Calculated properties

Within MACE-MPA-0+D3(BJ) (machine-learned potential), titanium orthosilicate (F$\bar{4}$3m, #216) (remark: without LO-TO splitting) is found to have a highest optical phonon frequency at Γ of 1019 cm-1.
ceria (CeO2) (Fm-3m) (-0.5% biaxial strain in the (001) plane) was studied in r2SCAN, where its calculated energy gap equals 2.3 eV. Measurements on unstrained CeO2 (fluorite, Fm-3m) find a band gap of 3.2 eV (single crystal, UV-visible absorption).